| Crystal | Symmetry | Case | experiment | Functional | Remark | Bulk modulus [GPa] |
|---|---|---|---|---|---|---|
| ordered Mg0.2Zn0.8O | R3m, No. 160 | - | - | MACE-MPA-0+D3(BJ) (machine-learned potential) | - | 136 |
| wurtzite indium monoantimonide | - | relaxed from Cmc2_1 | InSb (zincblende, F-43m): bulk modulus 46 GPa | DFT-PBE | - | 37 |
| KF | Fm-3m | - | bulk modulus 34.2 GPa (4.2 K) | SCAN | - | 38 |
| indium aluminum phosphide InAl2P3 | P3m1, No. 156 | - | - | DFT (LDA) | - | 83 |
| manganese zinc nitride Mn2Zn2N | Cmmm, No. 65 | - | - | MACE-MPA-0 (machine-learned potential) | not the ground state | 88 |
| ruthenium palladium platinum silicide RuPd2Pt3Si3 | Amm2, No. 38 | - | - | PET-OMat-S (machine-learned potential) | - | 194 |
| SiZrN2 | P4/mmm, No. 123 | - | - | DFT-PBEsol | - | 205 |
| scandium indium oxide ScInO3 | C2/m, No. 12 | - | - | SevenNet-0+D3(BJ) (machine-learned potential) | - | 137 |
| cubic perovskite barium zirconium oxide | - | - | - | DFT-PBEsol | doubtful: two programs disagree under PBEsol | 163 |
| α-anhydrous magnesium chloride | - | - | - | optB88-vdW | - | 24 |
| ordered Si0.5Ge0.5O2 | Cmmm, No. 65 | - | - | MACE-MPA-0 (machine-learned potential) | - | 246 |
| HfZrGe2O8 | C2/m, No. 12 | - | - | SevenNet-0 (machine-learned potential) | - | 124 |
| lutetium titanium oxide Lu4Ti3O12 | R-3, No. 148 | - | - | SevenNet-0+D3(BJ) (machine-learned potential) | - | 156 |
| Li-Ag-Al compound Li2AgAl | Fm-3m, No. 225 | - | - | RPBE | - | 42 |
| Zn4SnSiO8 | F-43m, No. 216 | - | - | DFT-PBE | - | 157 |
| mercury zinc sulfide HgZn2S3 | P63mc, No. 186 | - | - | Stillinger-Weber (force field) | - | 86 |
| HgZn3S3Se | P3m1, No. 156 | - | - | PET-OMat-S (machine-learned potential) | - | 58 |
| tantalum tungsten nitride TaW2N3 | P-6m2, No. 187 | - | - | PET-OMat-S (machine-learned potential) | - | 342 |
| hafnium niobium nitride Hf4NbN5 | Immm, No. 71 | - | - | PET-OMat-S (machine-learned potential) | - | 261 |
| Co-Cu compound CoCu | P4/nmm, No. 129 | - | - | PET-OMat-S (machine-learned potential) | - | 162 |
| cubic barium metastannate | - | initially P4mm | bulk modulus 178 GPa (cubic perovskite, powder, high-pressure x-ray diffraction) | DFT-PBE | - | 119 |
| ordered In0.5Al1.5O3 | Cm, No. 8 | - | - | SevenNet-l3i5 (machine-learned potential) | - | 152 |
| nickel disilicide | Fm-3m, No. 225 | - | - | DFT-PBEsol | - | 160 |
| C | R-3 | - | C (diamond, Fd-3m): bulk modulus 443 GPa | DFT-PBEsol | - | 387 |